First-principles data

compound  space group  system  theory  result  observed
TaZr2C2N  P3m1  -  PET-OMAD-S (machine-learned potential)  formation energy -1.18 eV per atom  -
ordered Mg0.5Zn0.5O  R3m  biaxial ε∥ = -0.75%, (0001) plane  DFT-PBEsol  unit cell dimension a 3.207 Å; cell parameter along the c axis 15.78 Å; crystal density 4.314 g cm⁻³; mean nearest-neighbor separation 1.962 Å; distance from zinc to the closest atom in its first coordination shell 1.964 Å; distance from zinc to the furthest atom in its first coordination sphere 1.977 Å  -
ordered GaP0.25As0.75  P-43m  -  vdW-DF2  volume per atom 25.4 Å³ per atom  -
cubic TaC  -  biaxial ε∥ = +1%, (001) plane  DFT-PBEsol  DOS within ~0.2 eV of EF 0.319 states/eV per atom; average Fermi velocity 9.458 10⁵ m/s; unscreened plasma energy averaged over polarisation directions 8.206 eV; ħω_p,ab 8.202 eV; free-carrier plasma energy in the c direction 8.214 eV; directionally averaged resistivity–mean free path product 6.995 10⁻¹⁶ Ω m²  unstrained TaC (Fm-3m): plasma energy 7.9 eV (fit to optical phase data)